r²SCAN-L run on CaIrGa3 [I4mm] (remark: doubtful: it includes the strain energy of another functional's geometry) finished: ΔEf = -0.5 eV/atom
DFT-LDA run on Ti3MoIr2 [No. 65], (010)-oriented surface, film 13.1 angstroms in thickness finished: work function φ = 4.1 eV
GGA-PBEsol run on HfZrCTe [No. 164] finished: bulk modulus B = 152 GPa
PET-OMAD-S (machine-learned potential) run on GaAlPSb [No. 8] finished: atomic volume = 24 A^3/atom
rVV10 run on PbSe (lead selenide) [No. 12] finished: atomic volume = 32 A^3/atom [experiment: PbSe (Fm-3m): volume = 28.71 Å³/atom (diffraction)]
PET-MAD-S 1.6 (machine-learned potential) run on ZrAsS [No. 71] finished: ΔEf = -1.4 eV/atom
mBEEF run on SnGe2 [No. 141], (001)-oriented surface, slab thickness 18.0 Å, H-passivated finished: electron affinity (EA) = 4.5 eV
r²SCAN run on Pd20AgAu3 [No. 139] finished: density = 12.76 g/cc, average nearest-neighbor distance = 2.762 Å, cell length a = 5.565 Å, c lattice constant = 23.75 Å, average bond length from Au to its 12 closest atoms = 2.828 Å, average bond length from Ag to its 12 closest atoms = 2.828 Å
DFT-LDA run on TeAsCl [No. 186], 2D sheet, 1-layer (remark: doubtful: it includes the strain energy of another functional's geometry) finished: ΔEf = -0.3 eV/atom
HSE06+D3(BJ) run on Hf3TaSe8 [No. 164], neutral point defect O_i, 36 atoms/cell finished: DOS within ~0.4 eV of EF = 0.181 states/eV per atom
r²SCAN run on LiBiZr2O6 [No. 146], point defect F_O (site 2 of 2), 8.33% F doping finished: cell length a = 5.653 Å, c lattice constant = 14.23 Å, mean distance between the dopant and its 4 nearest neighbours = 2.481 Å, volumetric strain based on volume per atom = -0.498 %
PET-OMat-S (machine-learned potential) run on MnFeAl [No. 129], (100)-oriented surface, film 11.2 angstroms in thickness finished: specific surface energy = 2.5 J/m²
WC run on WMo9Ge6 [No. 5], point defect Pb_Mo (6-fold site), site fraction 1/18 finished: DOS within ~0.4 eV of EF = 0.761 states/eV per atom
DFT-LDA run on Zn2In3 [No. 127], (100)-oriented surface, film 7.2 angstroms in thickness (remark: doubtful) finished: work function φ = 4.2 eV
r²SCAN run on Hf4N5 [No. 87], point defect C_N (4-fold site), site fraction 1/20 finished: DOS within ~0.4 eV of EF = 0.167 states/eV per atom
HSE run on Sc6Hf3TiN8 [No. 8] finished: ΔEf = -1.8 eV/atom
r²SCAN+rVV10 run on Y6VO12 [No. 148], neutral point defect Li_i, 38 atoms/cell finished: DOS within ~0.4 eV of EF = 0.384 states/eV per atom, DOS spin polarization near EF = -20.28 %, total spin moment ms of the cell = 0.994 μ_B, maximum atom-resolved spin moment = 0.112 μ_B
r²SCAN run on Ba2CoB2O6 [No. 12], (010)-oriented surface, film 7.9 angstroms in thickness (remark: not the ground state) finished: ionization potential (IP) = 4.2 eV
HSE run on In2Ga5Sb7 [No. 8], point defect Te_Sb (site 1 of 7), 7.14% Te doping finished: calculated largest energy gap near the Fermi level = 0.326 eV, calculated energy gap between occupied and unoccupied states = 0.000 eV
HSE run on Rb2NiS2 [No. 71], (100)-oriented surface, film 10.3 angstroms in thickness finished: calculated electronic band gap = 0.7 eV
DFT-LDA run on CrIr5 [No. 38], neutral point defect V_Ir (site 2 of 5), supercell size: 36 atoms, chemical potential limit: Cr-rich (remark: doubtful: it includes the strain energy of another functional's geometry) finished: defect formation energy = 2.1 eV
BEEF-vdW run on La2BiO2 [I4/mmm], Ag substituting for Bi, 1 in 5 (remark: doubtful: it includes the strain energy of another functional's geometry) finished: substitution energy E_sub = 1.0 eV
MGGAC run on Al3AsSb2 [No. 186], (10-10)-oriented surface, film 7.3 angstroms in thickness finished: calculated electronic band gap = 1.7 eV
r²SCAN run on Ga7AlN6P2 [No. 8], point defect C_P (next to 1 Al and 3 Ga), site fraction 1/4 finished: substitution energy E_sub = 1.0 eV